DFT results

At the PET-OMAD-S (machine-learned potential) level, Tl6Sb5Bi (P-4m2, No. 115) shows a ΔEf of 0.18 eV atom⁻¹.
At the DFT (PBEsol) level, TiCu (R-3m, No. 166) shows a ΔEf of 0.11 eV atom⁻¹. Experiment gives TiCu (P4/nmm) a formation enthalpy of -22.25 kJ/mol (calorimetry).
According to DFT (PBE), Ca4Nb2O9 (P-3m1, No. 164) has a ΔEf of -2.86 eV atom⁻¹.
At the LAK level, Cd4AsPCl2 (P1, No. 1) (remark: doubtful: it includes the strain energy of another functional's geometry) shows a ΔEf of -0.65 eV atom⁻¹.
At the DFT (PBE) level, TiGeO4 (Cmmm, No. 65) (remark: doubtful: it includes the strain energy of another functional's geometry) shows a ΔEf of -2.29 eV atom⁻¹.
At the PBE+D3(BJ) level, rock-salt SiC (Fm-3m) (remark: doubtful: it includes the strain energy of another functional's geometry) shows a ΔEf of 0.37 eV atom⁻¹. Experiment gives SiC (cubic, beta, F-43m) a formation enthalpy of -65.3 kJ/mol (298.15 K).
According to DFT (r2SCAN), PbSi (Pm-3m, No. 221) (remark: doubtful: it includes the strain energy of another functional's geometry) has a ΔEf of 0.70 eV atom⁻¹.
According to DFT (r2SCAN), a two-dimensional (2D) nanosheet of ordered HfTe1.5Se0.5 (remark: doubtful: it includes the strain energy of another functional's geometry) has a ΔEf of -1.11 eV atom⁻¹.